Q: What does DFT-r2SCAN give for a (11-20)-oriented surface of AgAl3Sc3Si2 (space group P-62m) (top layer 2 Al, then AgSi2)?
A: The WF is 4.21 eV.

Q: What does DFT-r2SCAN give for a (001)-oriented surface of Ca2GaInN2 (space group P4mm) (top layer In, then N)?
A: The WF is 4.90 eV.

Task: estimate the DFT-r2SCAN result for a (101)-oriented surface of GaNi2Tm6 (space group Immm) (top layer half a layer of Ga, then TmNi).
Answer: WF 3.65 eV

Q: What does DFT-r2SCAN give for the (001) surface of HoZn2 (space group Imma) (ending in 2 Zn over Ho)?
A: The WF is 4.13 eV.

Task: estimate the DFT-r2SCAN result for a (210)-oriented surface of MoPRu (space group Pnma) (top layer P, then Mo).
Answer: WF 4.55 eV

Q: What does DFT-r2SCAN give for a (110)-oriented surface of PdSn3 (space group Cmce) (top layer half a layer of Sn, then Pd)?
A: The WF is 4.20 eV.

Task: estimate the DFT-r2SCAN result for the (100) surface of GdCoC (space group P42/mmc) (ending in half a plane of Gd2C over Co2C).
Answer: WF 2.60 eV

Q: What does DFT-r2SCAN give for a (100)-oriented surface of Cu4MnSn (space group F-43m) (top layer Mn, then 2 Cu)?
A: The WF is 3.87 eV.

Q: What does DFT-r2SCAN give for the (001) surface of Sr11Mg2Si10 (space group C2/m) (ending in Sr over Sr and Si)?
A: The WF is 2.36 eV.

Q: What does DFT-r2SCAN give for a (10-11)-oriented surface of Nb3NiS6 (space group P6322) (top layer half a layer of Nb, then S, S, Nb, S, S, Nb, S, S, Nb, S and Ni)?
A: The WF is 4.70 eV.

Q: What does r2SCAN+rVV10 give for a (101)-oriented surface of cadmium tin arsenide (CdSnAs2) (space group P-4m2) (top layer CdSn, then 2 As)?
A: The WF is 4.56 eV.

Q: What does DFT-r2SCAN give for a (001)-oriented surface of Au4Ge3SiSr2 (space group P-4m2) (top layer half a layer of Sr, then Ge)?
A: The WF is 2.08 eV.

Q: What does DFT-r2SCAN give for the (10-11) surface of GdFe4B (space group P6/mmm) (ending in Fe over Fe and 2 Fe)?
A: The WF is 4.15 eV.

Q: What does r2SCAN+rVV10 give for a (110)-oriented surface of BiNNd2 (space group P4/nmm) (top layer half a layer of Nd, then NdBiN)?
A: The WF is 2.51 eV.

In the lab, NbSe2 (P63/mmc) shows a work function of 5.9 eV.
Task: estimate the r2SCAN+rVV10 result for the (0001) surface of 2H-NbSe2 (space group P63/mmc) (ending in Se over Nb).
Answer: WF 5.63 eV

Q: What does DFT-r2SCAN give for the (101) surface of BaRh2GeP (space group I4mm) (ending in P over Rh)?
A: The WF is 4.24 eV.

Q: What does DFT-r2SCAN give for a (100)-oriented surface of BaGe3Mg4 (space group P4/mmm) (top layer BaMg2Ge, then Mg2Ge2)?
A: The WF is 3.00 eV.

Q: What does DFT-r2SCAN give for a (0001)-oriented surface of LiNbO3-type zinc metastannate (top layer half a layer of Sn, then 3 O)?
A: The WF is 7.31 eV.

Task: estimate the DFT-r2SCAN result for a (001)-oriented surface of B2CeRu (space group Pnma) (top layer Ce, then Ru).
Answer: WF 3.09 eV

Task: estimate the DFT-r2SCAN result for a (0001)-oriented surface of C3Ga2Zr5 (space group R-3m) (top layer Ga, then Zr and C).
Answer: WF 4.48 eV

Task: estimate the DFT-r2SCAN result for a (10-10)-oriented surface of Ru3Ta (space group P-6m2) (top layer 2 Ru, then TaRu).
Answer: WF 4.81 eV

Q: What does DFT-r2SCAN give for a (100)-oriented surface of Mg23Sr6 (space group Fm-3m) (top layer 4 Mg, then 4 Mg and Sr)?
A: The WF is 3.40 eV.

Task: estimate the r2SCAN+rVV10 result for a (103)-oriented surface of BiSr2 (space group I4/mmm) (top layer half a layer of Sr, then Sr and Bi).
Answer: WF 2.42 eV

Q: What does r2SCAN+rVV10 give for a (100)-oriented surface of Se7Sn5 (space group C2/m) (top layer Sn, then Se and Se)?
A: The WF is 4.84 eV.

Task: estimate the DFT-r2SCAN result for a (001)-oriented surface of Ba2PtZn2 (space group C2/m) (top layer Ba, then Zn).
Answer: WF 2.24 eV

Q: What does DFT-r2SCAN give for a (001)-oriented surface of CaCuLaPt (space group Amm2) (top layer Ca, then Cu)?
A: The WF is 2.34 eV.

Task: estimate the DFT-r2SCAN result for a (101)-oriented surface of CNY4 (space group Imma) (top layer N, then 3 Y).
Answer: WF 3.80 eV

Q: What does DFT-r2SCAN give for a (101)-oriented surface of NbZnZr2 (space group P4/mmm) (top layer half a layer of Nb, then Zr)?
A: The WF is 3.47 eV.

Q: What does DFT-r2SCAN give for the (110) surface of Sc2ZrCu (space group P4/mmm) (ending in Sc2ZrCu over Sc2ZrCu)?
A: The WF is 3.30 eV.

Q: What does DFT-r2SCAN give for a (100)-oriented surface of Heusler MnNi2Sb (space group Fm-3m) (top layer MnSb, then 2 Ni)?
A: The WF is 3.88 eV.

Q: What does DFT-r2SCAN give for a (310)-oriented surface of skutterudite iridium triphosphide (space group Im-3) (top layer P, then 2 P, 2 P (out of 3 P) and 2 Ir)?
A: The WF is 5.20 eV.

Experiment gives TaSi2 (P6222) a work function of 4.71 eV (298 K).
Q: What does DFT-r2SCAN give for a (10-10)-oriented surface of hexagonal tantalum disilicide (top layer half a layer of Si, then Si)?
A: The WF is 4.58 eV.